DFT results

| Formula | Space group | Case | Functional | Bulk modulus [GPa] | measured |
|---|---|---|---|---|---|
| bismuth ferrite | No. 161 | P = 5 GPa | PBEsol | 142 | BiFeO3 (R3c) at ambient pressure: bulk modulus = 100 GPa (powder, synchrotron XRD in a diamond anvil cell at room temperature) |